First-principles data

compound  symmetry  expt.  functional  V/N [Å³ per atom]
potarite (PdHg)  P4/mmm  volume = 16.91 Å³/atom (diffraction)  WC  17.2